Comparing methods with experiment: electron mass

defect chalcopyrite CdIn2Te4: calculated: rSCAN 0.125 m_e; HSE06 with spin-orbit coupling where it matters, over all directions 0.14 m_e; PBE 0.095 m_e; PBEsol 0.084 m_e; r2SCAN 0.135 m_e; LDA 0.077 m_e; r²SCAN+rVV10 0.14 m_e | lab: 0.15 m_e (approximate, thermoelectric power)
Bi4GeTe7 (P-3m1): calculated: LDA 0.106 m_e; rev-vdW-DF2 0.111 m_e; r2SCAN 0.132 m_e; PBE 0.112 m_e; AM05 0.111 m_e; vdW-DF-cx 0.114 m_e; r²SCAN+rVV10 0.3 m_e; LDA (VWN) 0.105 m_e | lab: 0.27 m_e (298 K, conductivity mass, strongly degenerate n-type, plasma-edge reflectivity)
zinc-blende GaSb (F-43m): calculated: r²SCAN+rVV10 0.037 m_e; r²SCAN+D4 0.026 m_e; mBJ 0.031 m_e; r2SCAN 0.026 m_e; MS2 0.025 m_e; TASK 0.042 m_e | lab: 0.042 m_e; 0.039 m_e; 0.04 m_e (298 K); 0.044 m_e
SnS (Pnma): calculated: r2SCAN 0.21 m_e | lab: 0.45 m_e (density-of-states, approximate)
monoclinic GeAs: calculated: r²SCAN+D3(BJ) 0.115 m_e; r²SCAN+rVV10 0.16 m_e | lab: 0.18 m_e (single crystal, light holes, 120 K, time-resolved ARPES)
chalcopyrite CdSnP2 (I-42d): calculated: LDA 0.033 m_e; rSCAN 0.07 m_e; r2SCAN 0.07 m_e; TASK 0.114 m_e; HSE06 with spin-orbit coupling where it matters, over all directions 0.09 m_e; HSE06 0.085 m_e; PBEsol 0.038 m_e; AK13 0.146 m_e | lab: 0.036 m_e (chalcopyrite, 300 K); 0.035 m_e (density-of-states)
antifluorite Mg2Ge: calculated: GLLB-SC 0.245 m_e; HSE06 with spin-orbit coupling where it matters, over all directions 0.26 m_e; r²SCAN+rVV10 0.24 m_e; LDA 0.222 m_e; PBE 0.215 m_e; r2SCAN 0.242 m_e | lab: 0.18 m_e (density-of-states)
monoclinic ZnAs2: calculated: r2SCAN 0.17 m_e; r²SCAN+rVV10 0.17 m_e | lab: 0.35 m_e (monoclinic)
rock-salt RbCl: calculated: PBEsol 0.419 m_e; PBE+D3(BJ) 0.426 m_e; AM05 0.441 m_e; PW91 0.426 m_e; r2SCAN 0.423 m_e; PBE+D3 0.437 m_e; LDA 0.393 m_e; PBE 0.439 m_e | lab: 1.04 m_e (rock salt, polaron mass); 1.03 m_e (polaron mass, cyclotron resonance); 1.038 m_e (polaron mass, low temperature, cyclotron resonance)
tetragonal SrTiO3 (I4/mcm): calculated: PBEsol 0.58 m_e; r2SCAN 0.633 m_e; PBE 0.61 m_e; GLLB-SC 0.801 m_e; AM05+U 0.655 m_e; LDA 0.577 m_e; HSE06 0.573 m_e; mBEEF 0.64 m_e | lab: 1.5 m_e (single crystal, quantum oscillations)
B1 KI: calculated: PBE+SOC 0.332 m_e; r²SCAN+D3(BJ) 0.336 m_e; PBE+D3(BJ) 0.328 m_e; LDA 0.3 m_e; SCAN 0.338 m_e; r²SCAN+D4 0.338 m_e; GLLB-SC 0.375 m_e; r2SCAN 0.341 m_e | lab: 0.398 m_e (NaCl structure, band mass, not polaron mass)
Tl3SbS3 (R3m): calculated: rSCAN 0.407 m_e; r²SCAN+rVV10 0.51 m_e; PBE 0.371 m_e; r2SCAN 0.58 m_e; LDA 0.348 m_e; WC 0.271 m_e; PBEsol 0.275 m_e | lab: 0.12 m_e (10 K, from exciton line shapes in wavelength-modulated reflection)